Calculations on Sn3Zr2SSe9 in P3m1, No. 156 with rev-vdW-DF2 yield a calculated minimum direct energy gap of 0.705 eV.
Calculations on C18H12 in C2/c, No. 15 with HISS yield a calculated minimum direct energy gap of 3.506 eV and a direction-averaged hole mass m_h (harmonic mean) of 1.811 m0. Experiment gives it an optical gap of 3.3 eV (20 K, transmission EELS).
With PBEsol, we obtain for InAlSe2 in I-42d, No. 122 (at 0.5 GPa) a calculated minimum direct energy gap of 1.450 eV.
Calculations on K2Al3 in I4/mmm, No. 139 with evGW0@r2SCAN yield a calculated minimum direct energy gap of 0.938 eV.
With DD-r2SCANH, we obtain for Al5Ga3N8 in C222, No. 21 (-1.5% uniaxial strain along [100]) a calculated minimum direct energy gap of 4.243 eV.
Calculations on SnPtSSe3 in Pm, No. 6 with HSE06+D3 yield a calculated minimum direct energy gap of 1.632 eV, an isotropic shear modulus μ (Hill approximation) of 23.19 GPa, a VRH Young's modulus of 57.22 GPa and a ν_VRH of 0.234.
With PBE0, we obtain for CdZn2SSe2 in Imm2, No. 44 a calculated minimum direct energy gap of 2.859 eV.
Calculations on Y2GaAlN4 in C2/m (+0.5% uniaxial strain along [010]) with PBEsol yield a calculated minimum direct energy gap of 1.637 eV.
With GW (G0W0@r2SCAN), we obtain for CsGeSbI6 in P312, No. 149 a calculated minimum direct energy gap of 3.766 eV.
With HSE06, we obtain for SnC9Si2 in P-4m2 (remark: doubtful) a calculated minimum direct energy gap of 0.949 eV.
Calculations on double perovskite Cs2AgAuCl6 in I4/mmm, No. 139 (+2.4% uniaxial strain along [001]) with B3LYP yield a calculated minimum direct energy gap of 1.637 eV.
With TASK, we obtain for monoclinic Ga2S3 in Cc (+1.12% shear strain between [001] and [010]) a calculated minimum direct energy gap of 3.216 eV. Measurements on unstrained Ga2S3 (Cc) find a band gap of 2.8 eV.